At the PBEsol level, InGa4P2N2Sb (Cm) shows an average volume per atom of 18.4 Å3/atom. Measurements on unstrained S (Fddd) find a volume of 25.76 Å³/atom (298 K, diffraction). According to r2SCAN+D3(BJ), S (sulphur) (P3221) (+1.5% strain applied along the [0001] axis) has an average volume per atom of 24.0 Å3/atom.